First-principles data

Within r²SCAN, orthorhombic Mg₂PtAg (Cmmm) is found to have a heat of formation of -0.55 eV atom⁻¹. Within r²SCAN, rhombohedral Zr₃V₃Au₂ (R32) (remark: doubtful: two programs disagree under PBEsol) is found to have a mass per unit volume of 9.685 g/cc. Within r²SCAN, NiB (Cmcm) is found to have a room-temperature resistivity of 9.7 μΩ cm. In experiments on it, the resistivity is 50 μΩ cm (295 K). Within rVV10, rhombohedral zirconium disulfide (R3̄m) (-1% (0001) biaxial strain) is found to have a strain energy of 2.263 meV/atom and a mean in-plane stress σ_∥ (positive = tensile) of -1.580 GPa. Within SevenNet-l3i5 (machine-learned potential), tetragonal Ba₂Co₂OSe₂F₂ (I4/mmm) is found to have a C44 of 18.46 GPa, a Poisson's ratio (Hill) of 0.342, an isotropic aggregate V_P of 4.240 km/s, an isotropic aggregate V_S of 2.078 km/s and a Debye temperature Θ_D from the average sound velocity of 258.6 K. Within MACE-MPA-0 (machine-learned potential), rhombohedral zinc oxide (R3m) is found to have an average volume per atom of 12.4 Å3/atom. When ZnO (P63mc) is measured, the volume is 11.80 Å³/atom (diffraction). Within r2SCAN+SOC, Mo3AlGa2Sb3 (Fmm2) is found to have a DOS near E_F (about ±0.2 eV) of 0.104 states/eV per atom. Within GGA-PBEsol, CdAlSiN3 (P21) (remark: without LO-TO splitting) is found to have a highest-frequency Γ mode without LO–TO splitting of 892 cm^-1. Ag2ZnGeTe4 (I-42m) was studied in PBEsol+D3(BJ) (remark: doubtful: it includes the strain energy of another functional's geometry), where its heat of formation equals 0.01 eV atom⁻¹. tetragonal Ti₂NiSi₂ (P4/mbm) was studied in LDA, where its calculated band gap E_g equals 0.00 eV. Within PET-MAD-S 1.6 (machine-learned potential), tetragonal SrMg₂Pb₂ (I4/mmm) is found to have a compression modulus of 33 GPa. tetragonal In₃Al₂As₅ (I4̄m2) (in the In₃Al₂P₅ lattice) was studied in B3PW91, where its calculated direct band gap equals 2.021 eV.